Simulation summary

AlB3P4 (Imm2) by LDA => computed smallest direct gap 0.878 eV
TiPb$_2$O$_6$ (C222) by RPBE => volume 24.8 Å³/atom
W$_3$NbO$_8$ (P2/m) by PBE => bulk modulus 271 GPa
CrNiSe$_2$ (P-3m1), -0.8% axial strain in the [1-100] direction by PBEsol => magnetic moment 0.57 μB/atom
TiO2(B) (C2/m) by PBE (remark: doubtful) => hole mass (harmonic mean over directions) 3.687 m_e [measured: TiO2 (anatase, I41/amd): hole mass = 0.8 m_e]
Li$_2$La$_2$Ti$_3$O$_{10}$ (I4/mmm), ε$_{biax}$ = -2% in the (110) plane by PBEsol => computed band gap 2.01 eV [measured: unstrained Li2La2Ti3O10 (I4/mmm): band gap = 3.64 eV (powder)]
cubic YOF (F-43m) by WC (remark: doubtful: it includes the strain energy of another functional's geometry) => formation energy -3.91 eV/atom [measured: YOF (R-3m): formation enthalpy = -1235 kJ/mol (powder, 298 K, oxide melt drop solution calorimetry)]
monoclinic Li$_2$MnO$_3$, -0.8% axial strain in the [010] direction by LDA (remark: doubtful) => hole mass (harmonic mean over directions) 3.309 m_e